DFT results

formula	space group	system	theory	computed Eg (direct) [eV]	experiment
coesite (O2Si)	-	-	optB88-vdW	5.935	O2Si (P42/mnm): optical gap 8.75 eV (single crystal, 290 K, optical absorption threshold)
Al2As3Ga	P3m1	with the lattice vectors of GaAl2P3	HSE06	2.608	-
Cs2Pb2H3Br3	Pmm2	-	revPBE	1.230	-
LiScS2	R-3m	-2% biaxial strain in the (0001) plane	HSE06	3.597	-
Al4SSe3	P3m1	-	GW (G0W0@PBE)	3.370	-
21R-SiC	R3m	-	GFN1-xTB (tight binding)	2.970	SiC (cubic, F-43m): smallest direct gap 6.0 eV (300 K)
antifluorite K2Se	-	with the lattice vectors of K2S	GW (G0W0@PBE)	4.210	-
AlPS4	I222	under biaxial strain of +2.4% in the (001) plane, other dimensions fixed	LDA	2.295	-